Simulation summary

Experimentally, FeVO4 (P-1) has an ordered moment of 4.51 μB (for Fe, the largest of three sites, along the ellipse's major axis, at 2 K, by neutron diffraction). When ferric vanadate (FeVO4) (I-4m2) is calculated with DFT (LDA), the largest atomic spin magnetic moment is 3.827 μ_B.